Simulation summary

Q: What does PBEsol give for triclinic FePt₃Cu₄ (P-1)?
A: The volume is 13.0 Å^3/atom.

Task: estimate the PET-OMAD-S (machine-learned potential) result for YRh4Ge2 (P42/mnm).
Answer: volume 15.8 Å^3/atom

Task: estimate the r2SCAN result for hexagonal Sc₃RhAl₃Si₂ (P-62m).
Answer: volume 17.0 Å^3/atom

Q: What does r2SCAN give for tetragonal CaNiRuGe₂ (I-4m2)?
A: The volume is 17.1 Å^3/atom.

Q: What does SOGGA11 give for orthorhombic TiFeH (Pmma)?
A: The volume is 9.9 Å^3/atom.

Q: What does r2SCAN give for orthorhombic InGaNSb (Pmn2₁)?
A: The volume is 21.2 Å^3/atom.

Q: What does PET-MAD-S 1.6 (machine-learned potential) give for rock-salt barium polonide?
A: The volume is 45.7 Å^3/atom.

Task: estimate the PET-OMAD-S+D3(BJ) (machine-learned potential) result for PbHgZnS3 (C2).
Answer: volume 21.0 Å^3/atom

Task: estimate the SevenNet-0+D3(BJ) (machine-learned potential) result for monoclinic strontium magnesium diphosphate (C2).
Answer: volume 12.3 Å^3/atom
Experiment gives SrMgP2O7 (P21/c) a volume of 12.72 Å³/atom (293 K, diffraction).

Task: estimate the r2SCAN result for tetragonal MgAgBi (P4/nmm).
Answer: volume 23.6 Å^3/atom

Q: What does PBEsol give for hexagonal ScCo₆Ge₆ (P6/mmm)?
A: The volume is 12.7 Å^3/atom.

Task: estimate the PET-MAD-S 1.6 (machine-learned potential) result for Zr12Ag2ZnGa (Fm-3).
Answer: volume 21.1 Å^3/atom

Q: What does HSE06 give for hexagonal Ba₂Ga₃Ge (P6/mmm)?
A: The volume is 28.5 Å^3/atom.

Q: What does SevenNet-l3i5 (machine-learned potential) give for Cu3BiSe4 (Pmn21)?
A: The volume is 23.9 Å^3/atom.

Task: estimate the PET-OMat-S (machine-learned potential) result for monoclinic MgCu₂SiSe₃Te (Cm).
Answer: volume 23.8 Å^3/atom

Task: estimate the r2SCAN+SOC result for tetragonal Ti₃Zn₂Ga (P4/mmm).
Answer: volume 15.3 Å^3/atom

Task: estimate the r2SCAN result for trigonal BaZn₂Sb₂ (P-3m1).
Answer: volume 29.1 Å^3/atom

Task: estimate the MACE-MPA-0 (machine-learned potential) result for WMo10 (C2/m).
Answer: volume 15.7 Å^3/atom

Task: estimate the LDA result for tetragonal ZnAl₂SiAs₄ (I-42m).
Answer: volume 21.6 Å^3/atom

Q: What does PBEsol give for tetragonal Ti₂W (I4/mmm)?
A: The volume is 16.1 Å^3/atom.

Task: estimate the PBEsol result for rhombohedral LaYNi₇ (R3m).
Answer: volume 13.9 Å^3/atom

Task: estimate the GFN1-xTB (tight binding) result for orthorhombic ordered AlP₀.₄As₀.₆ (Imm2).
Answer: volume 21.5 Å^3/atom

Q: What does PET-OMat-S (machine-learned potential) give for tetragonal Rh₈Cu (I4/mmm)?
A: The volume is 13.9 Å^3/atom.

Task: estimate the r2SCAN result for monoclinic Na₄Y₂ScInSe₈ (C2/m).
Answer: volume 24.6 Å^3/atom